With PBEsol, we obtain for B2 CdSc (space group Pm3̄m) a single-crystal elastic constant C44 of 63.52 GPa, an isotropic Poisson ratio (VRH) of 0.293, a longitudinal wave velocity of the polycrystalline aggregate of 4.503 km s⁻¹, an isotropic aggregate VS of 2.435 km s⁻¹ and a θD from elastic constants of 292.2 K. Calculations on CsCl-type YZn with PBEsol yield a single-crystal elastic constant C44 of 46.98 GPa, an unscreened plasma energy averaged over polarisation directions of 4.168 eV, a directionally averaged resistivity–mean free path product of 10.04 10⁻¹⁶ Ω m², an isotropic Poisson ratio (VRH) of 0.277, a longitudinal wave velocity of the polycrystalline aggregate of 4.394 km s⁻¹ and an isotropic aggregate VS of 2.441 km s⁻¹. In the lab, it shows a C44 of 47.3 GPa (single crystal, single-crystal measurement). Calculations on BaMg₂Si₂ (space group I4/mmm) with PET-OMAD-S (machine-learned potential) yield a single-crystal elastic constant C44 of 46.73 GPa, an isotropic Poisson ratio (VRH) of 0.169, a longitudinal wave velocity of the polycrystalline aggregate of 5.441 km s⁻¹, an isotropic aggregate VS of 3.434 km s⁻¹ and a θD from elastic constants of 394.2 K. Calculations on AsNb (space group P6₃/mmc) with PET-MAD-S 1.6 (machine-learned potential) yield a single-crystal elastic constant C44 of 98.33 GPa, an isotropic Poisson ratio (VRH) of 0.307, a longitudinal wave velocity of the polycrystalline aggregate of 5.373 km s⁻¹, an isotropic aggregate VS of 2.837 km s⁻¹ and a θD from elastic constants of 362.2 K. Experiment gives AsNb (Weyl semimetal phase, I41md) a Debye temperature of 450 K (single crystal, calorimetric, thermal relaxation calorimetry). With PBEsol, we obtain for fcc Au a single-crystal elastic constant C44 of 34.89 GPa, an unscreened plasma energy averaged over polarisation directions of 8.930 eV, a directionally averaged resistivity–mean free path product of 8.359 10⁻¹⁶ Ω m², an isotropic Poisson ratio (VRH) of 0.435, a longitudinal wave velocity of the polycrystalline aggregate of 3.278 km s⁻¹ and an isotropic aggregate VS of 1.110 km s⁻¹. Measurements on it find a C44 of 42 GPa (fcc), a plasma energy of 9.06 eV (Drude fit to measured dielectric function), a Poisson's ratio of 0.41 (polycrystalline average), a longitudinal speed of sound of 3280 m/s and a transverse speed of sound of 1200 m/s (293 K, hard drawn). Calculations on NbTa (space group Pm3̄m) with PBEsol yield a single-crystal elastic constant C44 of 46.99 GPa, an unscreened plasma energy averaged over polarisation directions of 9.201 eV, a directionally averaged resistivity–mean free path product of 3.969 10⁻¹⁶ Ω m², an isotropic Poisson ratio (VRH) of 0.378, a longitudinal wave velocity of the polycrystalline aggregate of 4.516 km s⁻¹ and an isotropic aggregate VS of 1.997 km s⁻¹. Calculations on AsGa₂P (space group P3m1) with PET-OMAD-S (machine-learned potential) yield a single-crystal elastic constant C44 of 32.90 GPa, an isotropic Poisson ratio (VRH) of 0.259, a hardness (Vickers, empirical estimate) of 6.086 GPa, a longitudinal wave velocity of the polycrystalline aggregate of 5.097 km s⁻¹, an isotropic aggregate VS of 2.907 km s⁻¹ and a θD from elastic constants of 346.7 K. Calculations on H₈HfTi₃ (space group I4/mmm) with PET-OMAD-S (machine-learned potential) (remark: doubtful: it relaxed to a cell whose proportions differ from the given one's by over 8%) yield a single-crystal elastic constant C44 of 30.26 GPa, a highest Γ-point phonon frequency of the simulation cell of 1478 cm-1, an energy of mixing ΔE_mix (reference states: TiH₂ and HfH₂, both in space group I4/mmm) of 3.515 meV atom⁻¹ and an isotropic Poisson ratio (VRH) of 0.443. With PET-OMAD-S (machine-learned potential), we obtain for GaN₂Y (space group P4̄m2) a single-crystal elastic constant C44 of 13.71 GPa, an isotropic Poisson ratio (VRH) of 0.397, a longitudinal wave velocity of the polycrystalline aggregate of 5.726 km s⁻¹, an isotropic aggregate VS of 2.367 km s⁻¹ and a θD from elastic constants of 327.5 K. Calculations on InPt₃ (space group Pm3̄m) (in the Ag₃In lattice) with PBE yield a single-crystal elastic constant C44 of 32.52 GPa, an isotropic Poisson ratio (VRH) of 0.345, a longitudinal wave velocity of the polycrystalline aggregate of 2.837 km s⁻¹, an isotropic aggregate VS of 1.379 km s⁻¹ and a θD from elastic constants of 173.0 K. Experiment gives unstrained InPt3 (Cu3Au type, Pm-3m) a Debye temperature of 272 K (calorimetric, extrapolated to 0 K). Calculations on AlInPSb (space group P3m1) with PET-OMAD-S (machine-learned potential) yield a single-crystal elastic constant C44 of 18.49 GPa, an isotropic Poisson ratio (VRH) of 0.336, a hardness (Vickers, empirical estimate) of 3.089 GPa, a longitudinal wave velocity of the polycrystalline aggregate of 4.261 km s⁻¹, an isotropic aggregate VS of 2.116 km s⁻¹ and a θD from elastic constants of 236.4 K. Calculations on Se₂TlY (space group R3̄m) with PET-OMAD-S (machine-learned potential) yield a single-crystal elastic constant C44 of 26.15 GPa, an isotropic Poisson ratio (VRH) of 0.268, a longitudinal wave velocity of the polycrystalline aggregate of 3.298 km s⁻¹, an isotropic aggregate VS of 1.856 km s⁻¹ and a θD from elastic constants of 203.0 K.